DFT results

Compound	Space group	Case	Theory	Remark	Result	expt.
(010) CrPt5 surface	Cmmm, no. 65	thickness t = 17.5 Å	DFT-r2SCAN	-	density of states within about 0.2 eV of the Fermi level 1.207 states/eV per atom; spin polarisation near the Fermi level 37.36 %; largest spin moment on one atom 3.112 μB	-
Bi8Te3	C2/m, no. 12	-	r²SCAN+rVV10	-	lattice constant a 7.781 Å; lattice constant b 4.470 Å; lattice constant c 22.24 Å	-
(10-10) NiAs-type CoS surface	-	thickness t = 11.4 Å	PET-OMAD-S (machine-learned potential)	-	surface energy 0.56 J/m2	-
Ba2AgIn2	C2/m, no. 12	substitutional Mg on the In site (3-fold site), sublattice concentration 1/12	rev-vdW-DF2	doubtful: it includes the strain energy of another functional's geometry	substitution energy 0.66 eV	-
(110) Ti3Co2Cu surface	P4/mmm, no. 123	thickness t = 4.2 Å	DFT-r2SCAN	doubtful	work function 4.00 eV	-
Ba4PI5	C2/m, no. 12	-	DFT-PBEsol	-	bulk modulus 13 GPa	-
MnIr2Co	P4/mmm, no. 123	-	r²SCAN+rVV10	-	density of states within about 0.4 eV of the Fermi level 0.979 states/eV per atom; spin polarisation near the Fermi level 13.29 %; largest spin moment on one atom 3.312 μB	-
Sc4GeAsTe2	P2/m, no. 10	neutral Sc monovacancy (next to 2 As, 1 Ge and 3 Te), 32-atom supercell, referenced to the pure elements	r²SCAN+SOC	doubtful: it includes the strain energy of another functional's geometry	formation energy 2.72 eV	-
Ge7C	Pm, no. 6	substitutional P on the Ge site (site 3 of 7), sublattice concentration 1/28	DFT-PBEsol	-	substitution energy -0.07 eV	-
(001) CdSnGe2O6 surface	C2/c, no. 15	thickness t = 5.3 Å	DFT-PBEsol	-	computed band gap 2.29 eV	-
Sc2TeSe	R-3m, no. 166	neutral native Se interstitial, 28-atom supercell, referenced to the pure elements	DFT-HSE06	doubtful: it includes the strain energy of another functional's geometry	formation energy 1.87 eV	-
(101) CaCoF4 surface	I41/a, no. 88	thickness t = 9.4 Å	r²SCAN+rVV10	-	electron affinity 2.23 eV	-
CaPS3	R-3, no. 148	nanosheet, 3L	SCAN+rVV10	-	electron affinity 3.91 eV	-
(101) Fe5AlSi4 surface	P4/mmm, no. 123	thickness t = 10.8 Å	DFT-r2SCAN	-	density of states within about 0.2 eV of the Fermi level 0.366 states/eV per atom; spin polarisation near the Fermi level -0.29 %; largest spin moment on one atom 2.652 μB	-
TlFeBr4	Pnna, no. 52	-	HISS	not the ground state	largest spin moment on one atom 4.080 μB	-
CaLa2HfO6	P21/c	(010) surface, 11.9 Å film	DFT-HSE06	-	surface energy 1.04 J/m2	-
NbMoO4	I-4m2, no. 119	neutral O monovacancy (next to 1 Mo and 2 Nb), 30-atom supercell, referenced to the pure elements	DFT-r2SCAN	-	formation energy 4.97 eV	-
Sc3AsTe2	C2/c, no. 15	neutral Sc monovacancy (site 1 of 2), 36-atom supercell, referenced to the pure elements	DFT-HSE06	doubtful: it includes the strain energy of another functional's geometry	formation energy 0.93 eV	-
alpha-Cr	-	substitutional Sb, sublattice concentration 1/32	DFT-r2SCAN	-	substitution energy 1.20 eV	-
rutile-type SiO2	-	-	QSGW	-	computed band gap 9.69 eV	optical gap 8.75 eV (single crystal, 290 K, optical absorption threshold)
La4Zn3Si5	P-6m2, no. 187	substitutional Hg on the Zn site (site 2 of 2), sublattice concentration 1/9	DFT-r2SCAN	-	density of states within about 0.4 eV of the Fermi level 0.433 states/eV per atom	-
FeGa2Al6	P-62m	-	SevenNet-l3i5 (machine-learned potential)	without LO-TO splitting	highest zone-center phonon 347 cm-1	-
Ba3Al2Bi4	C2/m, no. 12	-	SevenNet-l3i5 (machine-learned potential)	-	elastic Debye temperature 108.0 K	-
(10-11) CoNi4 surface	R-3m, no. 166	thickness t = 6.3 Å	DFT-r2SCAN	-	magnetic moment 0.99 μB/atom	-
Ba2Lu2O5	P4/mmm	Zr substituting for Lu, 1 in 8	AM05	-	net spin moment of the cell 0.977 μB; largest spin moment on one atom 0.083 μB	-
(11-20) rhombohedral BaBiO3 surface	R-3, no. 148	thickness t = 12.4 Å	HSEsol	-	computed band gap 1.72 eV	-
(110) LaZnSi surface	I41md, no. 109	thickness t = 4.5 Å	DFT-r2SCAN	-	density of states within about 0.2 eV of the Fermi level 0.608 states/eV per atom	-
VFe5C2	P21, no. 4	-	SevenNet-0 (machine-learned potential)	-	bulk modulus 182 GPa	-
(100) Nb6PtGa surface	I4/mmm, no. 139	thickness t = 11.9 Å	DFT-HSE06	-	work function 4.65 eV	-
MnFeAl	P4/nmm	-	PET-OMat-S (machine-learned potential)	-	lowest optical phonon at the zone centre (negative if imaginary) 146.9 cm⁻¹	-
Ag2Zn2InGa	Pm, no. 6	-	DFT-HSE06	-	volume 18.2 Å³/atom	-
(10-10) Ga5AlN3As3 surface	P31m, no. 157	thickness t = 10.7 Å	HISS	-	computed band gap 0.95 eV	-